Simulation summary

Calculations on BaSr3Cl4Br4 in I4mm with DFT (PBEsol) yield a static dielectric constant κ of 8.3. Calculations on TiSnS4 in P222_1 with DFT (PBEsol) yield a static dielectric constant κ of 12.0. Experimentally, unstrained MgAl2O4 (Fd-3m) has a static permittivity of 8.75 (microwave dielectric measurement). Calculations on MgAl2O4 spinel in Fd-3m (+1.2% uniaxial strain along [111]) with r²SCAN+D3(BJ) yield a static dielectric constant κ of 7.9. Calculations on Cs3RbS2 in P-4m2 with r2SCAN meta-GGA yield a static dielectric constant κ of 6.7. Calculations on MgZn4Te3Se2 in P1 with r2SCAN meta-GGA yield a static dielectric constant κ of 9.7. Calculations on Rb2LiZrOF5 in I4mm with r²SCAN+D3(BJ)-ATM yield a static dielectric constant κ of 8.1. Calculations on Bi2InS4Cl in C2/m with DFT (PBEsol) yield a static dielectric constant κ of 43.7. Calculations on Cu3TaS2Te2 in Cmm2 with DFT (PBEsol) yield a static dielectric constant κ of 8.6.